DFT results

Formula & Space group & System & Functional & Remark & Result & measured \\
\hline
Al$_3$SbAs$_2$ & No. 164 & P-3m1-ordered, unlike-pair fraction 33% & r2SCAN meta-GGA & - & mean atomic volume 20 A^3/atom & - \\
CeIrAl4Ga2 & P4/mmm & at 1.5 GPa & r2SCAN-L & - & N(E) within ~0.2 eV of E$_F$ 0.860 states/eV per atom & - \\
Ti$_8$Ge & No. 139 & - & r2SCAN meta-GGA & - & mean atomic volume 17 A^3/atom & - \\
C$_{16}$H$_{10}$CdN$_4$S$_4$ & No. 5 & - & DFT-LDA & - & average electron effective mass 0.89 m_0 & - \\
RuMnGdGe$_2$ & No. 119 & - & MACE-MPA-0 (machine-learned potential) & not the ground state & mean atomic volume 18 A^3/atom & - \\
C$_8$H$_6$N$_2$O$_2$S$_4$ & No. 2 & - & HSE06+D3(BJ) & - & average electron effective mass 0.99 m_0 & - \\
ZnSnPb$_2$S$_4$ & No. 6 & P = 4 GPa & HSE06 hybrid DFT & - & longest Pb–X distance (X = first-shell neighbor) 3.334 Å; volumetric strain -13.31 % & - \\
GaCd$_3$Sr$_4$ & No. 25 & - & v2-sregTM & - & N(E) within ~0.2 eV of E$_F$ 0.900 states/eV per atom & - \\
Mo6NiGa & Pm-3 & - & DFT (PBEsol) & - & N(E) within ~0.2 eV of E$_F$ 0.714 states/eV per atom & - \\
Au$_6$PdCr & No. 12 & - & r2SCAN meta-GGA & - & ρ 16.41 g/cm³; mean distance to the closest neighbouring atom 2.865 Å; unit-cell parameter a 9.058 Å; lattice constant b 4.103 Å; c 8.188 Å; β angle of the conventional unit cell 117.0 ° & - \\
TiPtGe2 & Pmc21 & +1.5% uniaxial strain along [010] & PET-OMat-S (machine-learned potential) & doubtful: it relaxed to a cell whose proportions differ from the given one's by over 8% & mean atomic volume 17 A^3/atom & - \\
CrUBa$_2$O$_6$ & No. 225 & - & mTASK & - & net spin moment 0.4 μB per atom & - \\
Na₃PuO₄ & No. 69 & +3.6% biaxial strain in the (001) plane, other dimensions held & HSE06 hybrid DFT & doubtful & calculated bandgap 0.0 eV & - \\
Zr$_2$B$_3$ & No. 63 & - & DFT-LDA & - & N(E) within ~0.2 eV of E$_F$ 0.398 states/eV per atom & - \\
Pd$_3$RuGe$_4$ & No. 6 & (001) in-plane biaxial strain of +3% & revTPSS & - & N(E) within ~0.2 eV of E$_F$ 0.424 states/eV per atom & - \\
WU$_2$ & No. 139 & - & AM05 & - & N(E) within ~0.2 eV of E$_F$ 2.295 states/eV per atom; mean Fermi velocity ⟨v$_F$⟩ 2.218 10⁵ m/s & - \\
hexagonal La$_2$O$_2$S & - & ε_[1-100] = -3%, uniaxial & DFT (PBEsol) & - & mean atomic volume 19 A^3/atom & unstrained La2O2S (P-3m1): volume = 19.70 Å³/atom (diffraction) \\
Al$_2$CuIr & No. 67 & ε_[010] = -2.4%, uniaxial & rMS-RPBEl & - & N(E) within ~0.2 eV of E$_F$ 0.086 states/eV per atom & - \\
Al$_6$Cu$_5$ & No. 71 & - & rev-vdW-DF2 & - & N(E) within ~0.4 eV of E$_F$ 0.277 states/eV per atom & - \\
Ge2H6O2S & Cmcm & -2.25% uniaxial strain along [010] & HSE06+D3 & - & mean atomic volume 14 A^3/atom & - \\
Fe$_4$ReV & No. 216 & - & DFT (PBEsol) & - & compression modulus 283 GPa & - \\
Rh$_3$Li$_2$NaS$_6$ & No. 148 & ε_[0001] = -0.8%, uniaxial & r2SCAN meta-GGA & - & hole effective mass (harmonic mean over directions) 1.317 m_0; E$_{strained}$ − E$_{unstrained}$ 0.268 meV/atom; uniaxial stress (tension positive) -0.651 GPa & - \\
BiTiF6 & R-3 & - & DFT-LDA & - & N(E) within ~0.2 eV of E$_F$ 0.888 states/eV per atom; spin polarization P close to the Fermi level 99.96 %; maximum spin magnetic moment on a single atom 0.840 μ_B & - \\
MnSnS4 & P2/m & no spin & r2SCAN+rVV10 & - & unit-cell parameter a 5.171 Å; lattice constant b 3.473 Å; c 6.241 Å; ρ 4.476 g/cm³; mean distance to the closest neighbouring atom 2.332 Å & - \\